Simulation summary

Within r2SCAN+D3(BJ), orthorhombic AlB3N3P (Pmm2, #25) is found to have a volume of 11.4 Å³ per atom.

Within PET-OMat-S (machine-learned potential), tetragonal CaMgN4Ta2 (I-4m2, #119) is found to have a volume of 11.2 Å³ per atom.

Al2PSb (Ima2) was studied in PBE, where its volume equals 25.2 Å³ per atom.

In the lab, Ir (Fm-3m) shows a volume of 14.15 Å³/atom (diffraction). hexagonal close-packed iridium was studied in GFN1-xTB (tight binding), where its volume equals 15.4 Å³ per atom.

Within PET-OMAD-S (machine-learned potential), hexagonal Al4AsPS3 (P-6m2, #187) is found to have a volume of 19.1 Å³ per atom.

Experiment gives Cu3Pd (Pm-3m) a volume of 12.56 Å³/atom (diffraction). Within LDA, L12 Cu3Pd (Pm-3m, #221) is found to have a volume of 11.7 Å³ per atom.

When unstrained AgAsBa (P63/mmc) is measured, the volume is 27.32 Å³/atom (diffraction). hexagonal AgAsBa (P6_3/mmc, #194) (ε_biax = +1.5% in the (10-10) plane) was studied in MACE-MPA-0 (machine-learned potential), where its volume equals 28.9 Å³ per atom.

Within PBE, tetragonal Mn5Pt2Re (P4/mmm, #123) (ε_biax = -3% in the (001) plane) is found to have a volume of 12.6 Å³ per atom.

tetragonal BiHf2KSe6 (P4/mmm, #123) was studied in MACE-MPA-0 (machine-learned potential), where its volume equals 28.1 Å³ per atom.

Experiment gives InTe (Fm-3m) a volume of 29.22 Å³/atom (diffraction). Within PBEsol, InTe (P63/mmc) is found to have a volume of 29.6 Å³ per atom.

Within SevenNet-l3i5 (machine-learned potential), trigonal GaIn2P2Sb (P3m1, #156) is found to have a volume of 27.6 Å³ per atom.

When GaInO3 (P63/mmc) is measured, the volume is 11.42 Å³/atom (diffraction). Within PBEsol, monoclinic GaInO3 (C2/m, #12) is found to have a volume of 11.5 Å³ per atom.

Within PET-OMAD-S (machine-learned potential), Cu5AuSn2 (Amm2) (+1% biaxial strain in the (010) plane) is found to have a volume of 14.8 Å³ per atom.

Within r2SCAN, tetragonal NiSi2Ti (P4/mmm, #123) (ε_biax = +3% in the (001) plane) is found to have a volume of 13.0 Å³ per atom.

tetragonal K3Nb2O9Ta (P4mm, #99) (ε_[110] = +3%, uniaxial) was studied in MACE-MPA-0 (machine-learned potential), where its volume equals 13.6 Å³ per atom.

Experiment gives unstrained Mg (P63/mmc) a volume of 23.24 Å³/atom (diffraction). Within PBEsol, hcp magnesium (P6_3/mmc, #194) (ε_biax = +3% in the (10-10) plane) is found to have a volume of 23.2 Å³ per atom.